Crystal & Symmetry & System & Method & Remark & Result & lab value \\
\hline
Hg$_4$Zn$_3$Cd$_3$S$_6$Te$_4$ & #8 & - & DFT (r2SCAN) & - & mixing enthalpy with respect to R3m Hg$_2$Cd$_3$S$_3$Te$_2$ and R3m Hg$_2$Zn$_3$S$_3$Te$_2$ 1.384 meV atom⁻¹ & - \\
SrAuBi(11-20) surface & #186 & 7.2 Å film & hybrid DFT (HSE06) & - & ionization potential (IP) 3.85 eV & - \\
BaLaNO(100) surface & #29 & 7.4 Å film & r2SCAN+D3(BJ) & - & surface energy γ 0.76 J m-2 & - \\
Zr$_2$C(11-20) surface & #166 & 5.0 Å film & hybrid DFT (HSE06) & - & work function 3.13 eV & - \\
NaHoS$_2$(10-10) surface & #166 & 4.5 Å film & DFT (PBEsol) & not the ground state & work function 4.53 eV & - \\
In4AlP4As & I-4m2 & - & HSE03 & - & average electron effective mass 0.10 m_e & - \\
Au$_3$GeSb & #2 & - & MACE-MPA-0 (machine-learned potential) & doubtful & lowest optical-branch frequency at the BZ center (negative for an imaginary mode) 23.88 cm⁻¹ & - \\
ZrWN$_2$ & #174 & - & DFT (r2SCAN) & - & electronic DOS in a window of about ±0.4 eV centered on the Fermi energy 0.160 states/eV per atom & - \\
CaAl$_2$O$_4$ & #11 & - & hybrid DFT (HSE06) & - & lattice parameter along the a axis 5.553 Å; b lattice parameter 3.766 Å; c lattice constant 7.057 Å; crystallographic density D$_x$ 3.628 g/cc; average distance from each atom to its closest neighbor 1.945 Å; conventional-cell β 101.4 deg & a = 5.556, b = 3.763, c = 7.056 Å (on the paper's own axes); CaAl2O4 (monoclinic, P21/c): density = 2.98 g/cm³ (298 K) \\
FeCoNi$_4$S$_8$ & #119 & neutral Co self-interstitial, 28-atom cell & DFT (r2SCAN) & - & electronic DOS in a window of about ±0.4 eV centered on the Fermi energy 0.506 states/eV per atom & - \\
V$_4$GeSiN$_2$(11-20) surface & #187 & 7.3 Å film & HSE12s & - & electronic DOS in a window of about ±0.2 eV centered on the Fermi energy 0.525 states/eV per atom & - \\
Ti$_5$Ga$_2$N$_3$ & #166 & Sn dopant on a Ti site (site 3 of 3), 5% Sn & DFT (r2SCAN) & - & lattice parameter along the a axis 2.999 Å; c lattice constant 47.82 Å; average nearest-neighbor distance at the 3-coordinate dopant site 2.561 Å; volume change per atom 1.732 % & - \\
Ta$_2$AlC MAX phase(10-10) surface & #194 & 8.0 Å film & r2SCAN+SOC & - & electronic DOS in a window of about ±0.2 eV centered on the Fermi energy 0.487 states/eV per atom & - \\
Ni$_6$CuGe & #187 & neutral He interstitial defect, 24-atom cell & N12 & - & electronic DOS in a window of about ±0.4 eV centered on the Fermi energy 1.206 states/eV per atom; spin polarization P close to the Fermi level -13.96 %; total spin moment m$_s$ of the cell 2.508 Bohr magnetons; largest atomic spin magnetic moment 0.166 Bohr magnetons & - \\
K$_2$TlGaF$_6$ & #148 & - & hybrid DFT (HSE06) & - & lattice parameter along the a axis 6.441 Å; c lattice constant 14.85 Å & - \\
V2S & P4/nmm & - & r2SCAN+D3(BJ) & - & lattice parameter along the a axis 3.063 Å; c lattice constant 8.836 Å & - \\
SrPd2InSi & P4/nmm & (100) surface, 8.7 Å film & OFR2 & - & calculated band gap 0.00 eV & - \\
1T-HfSe$_2$ & - & Ru dopant on a Hf site, 25% Ru & hybrid DFT (HSE06) & - & calculated width of the largest electronic gap close to E$_F$ 0.298 eV; total spin moment m$_s$ of the cell 2 Bohr magnetons; largest atomic spin magnetic moment 1.271 Bohr magnetons & undoped HfSe2 (P-3m1): band gap = 1.13 eV \\
TlCdZrF$_7$ & #63 & neutral Tl vacancy, 40-atom cell, from the pure elements & DFT (r2SCAN) & - & formation energy E$_f$ 3.78 eV & - \\
Ba$_2$SrCaTe$_4$ & #10 & - & TPSS & - & volume per atom 39.5 Å³/atom & - \\
ScMnAsO & #129 & neutral O vacancy, 32-atom cell & PBEsol+DMFT & - & max. long-lived d moment (PM state) 3.429 Bohr magnetons; max. d-shell μ$_{inst}$ 3.608 Bohr magnetons & - \\
Y$_6$MoO$_{12}$ & #148 & - & DFT (r2SCAN) & - & calculated width of the largest electronic gap close to E$_F$ 2.633 eV; calculated E$_{LUMO}$ − E$_{HOMO}$ 2.633 eV & - \\
Sc4NS & C2/m & - & PET-OMat-S (machine-learned potential) & without LO-TO splitting & highest phonon wavenumber at q = 0 (without LO–TO splitting) 435 cm⁻¹ & - \\
Y$_4$In$_2$O & #139 & neutral Y on the In site, 35-atom cell & HSE12 & - & electronic DOS in a window of about ±0.4 eV centered on the Fermi energy 0.402 states/eV per atom & - \\